DFT results

crystal & space group & case & observed & theory & remark & result \\
\hline
α-MoB2 & P6/mmm & +0.5% uniaxial strain along [1-100] & unstrained MoB2 (AlB2 type, P6/mmm): a = 3.037, c = 3.058 Å; unstrained MoB2 (hexagonal, P6/mmm): density = 7.8 g/cm³ & r²SCAN & - & a-axis length 3.028 Å; length of lattice vector c 3.314 Å; crystallographic density Dx 7.435 g cm⁻³; mean nearest-neighbour distance 1.965 Å; distance from boron to the closest atom in its first coordination shell 1.745 Å; maximum first-shell B–neighbour separation r_max 1.749 Å \\
TlAu2PO4 & I-42m, No. 121 & - & - & MVS & - & strong optical absorption onset E_onset at 10 μm⁻¹ 2.447 eV; reflectivity at 589 nm 20.80 %; index of refraction n for 589 nm light 2.673; extinction coefficient k at 589 nm 0.086; index of refraction n for 193 nm light 2.253; extinction coefficient k at 193 nm 1.050 \\
Ge & Im-3m & - & Ge (Fd-3m): volume = 22.64 Å³/atom (298 K, diffraction) & WC & - & V/N 18 Å³ per atom \\
PdPbF6 & R-3m, No. 166 & - & - & vdW-DF3-opt2 & - & V/N 14 Å³ per atom \\
Hf2PtGe & P21/m & - & - & SevenNet-0 (machine-learned potential) & - & frequency of the lowest Γ-point optical mode (negative values denote imaginary frequencies) 46.95 1/cm \\
NiWSe4 & P2/c, No. 13 & -1.5% axial strain in the [100] direction & - & r²SCAN & - & maximum first-shell Ni–neighbour separation r_max 2.456 Å; mean ε_trans 0.636 % \\
TaWIr6 & P-6m2, No. 187 & - & - & MACE-MPA-0 (machine-learned potential) & without LO-TO splitting & highest-frequency Γ mode without LO–TO splitting 179 1/cm \\
α-CO & - & -2.4% axial strain in the [001] direction & - & r2SCAN+D4 & doubtful: the cells may differ in a second way, such as a distortion that only some of them made, so their differences needn't come from the stated change & calculated minimum direct band gap 6.406 eV \\
C8H6BrN3O2 & P-1 & -1.2% biaxial strain in the (001) plane & - & r2SCAN+D3(BJ) & - & a-axis length 4.637 Å; unit cell dimension b 9.395 Å; length of lattice vector c 9.800 Å; crystallographic density Dx 2.020 g cm⁻³; mean nearest-neighbour distance 1.216 Å; distance from bromine to the closest atom in its first coordination shell 1.895 Å \\
In3GaTeSe3 & R3m, No. 160 & - & - & r2SCAN+D3(BJ) & - & effective mass of electrons 0.11 m_e \\
hexagonal TaSi2 & - & ε_biax = +1.5% in the (0001) plane & unstrained TaSi2 (P6222): band gap = 0 eV (a metal, no gap) & HSE & - & calculated electronic band gap 0.0 eV \\
Ni3Co4Ag & Cm, No. 8 & - & - & PET-OMat-S (machine-learned potential) & - & bulk modulus K 172 GPa \\
Ir3Co4 & R3m, No. 160 & -1% axial strain in the [1-100] direction & - & HSEsol & - & net magnetic moment μ 1.2 Bohr magnetons per atom \\
cubic perovskite BaBiO3 & - & - & - & r²SCAN & - & average DOS within approximately ±0.2 eV of the Fermi level 0.153 states/eV per atom \\
Ba2SrRuO6 & Fm-3m & - & - & PET-OMat-S (machine-learned potential) & - & vL (polycrystal) 5.126 km/s; aggregate shear-wave velocity VS 2.555 km/s; Debye characteristic temperature from elastic data 338.3 K \\
PdSnTeSe3 & P21, No. 4 & -1% axial strain in the [010] direction & - & DFT-LDA & doubtful: the gap is so narrow that the bands may be crossed or inverted & calculated minimum direct band gap 0.434 eV \\
La4ZnAg2Ga & R-3m, No. 166 & R-3m atomic arrangement with 50% mixed pairs & - & PET-OMAD-S (machine-learned potential) & - & V/N 26 Å³ per atom \\
Mn2Fe2PdPt5Ni6 & Fmm2, No. 42 & - & - & BEEF-vdW & - & average DOS within approximately ±0.4 eV of the Fermi level 0.747 states/eV per atom; near-EF spin polarization -26.82 %; largest local magnetic moment (spin contribution) 3.701 μ_B \\
Cu2CdTiTe4 & I-42m, No. 121 & - & - & GGA-PBEsol & - & calculated electronic band gap 0.3 eV \\
K2VBr6 & Fm-3m, No. 225 & FM ordering & - & GGA-PBEsol & - & average DOS within approximately ±0.4 eV of the Fermi level 0.442 states/eV per atom; near-EF spin polarization 95.80 %; largest local magnetic moment (spin contribution) 1.060 μ_B \\
orthorhombic-II HfO2 & - & ε_biax = +1.5% in the (001) plane & - & r²SCAN & - & directional harmonic mean hole mass ⟨1/mh*⟩⁻¹ 1.163 m_e; strain energy per atom 5.841 meV/atom; average in-plane normal stress (+ tensile, − compressive) 6.453 GPa \\
TaVPt2 & P4/mmm, No. 123 & - & - & GGA-PBEsol & - & formation energy -0.6 eV/atom \\
Pb5GeO8 & P-1, No. 2 & ε_biax = +2% in the (001) plane, all other strains zero & - & r2SCAN+rVV10 & doubtful & directional harmonic mean hole mass ⟨1/mh*⟩⁻¹ 1.792 m_e \\
InAlB2N4 & I-42m & - & - & r²SCAN & - & Debye characteristic temperature from elastic data 855.0 K \\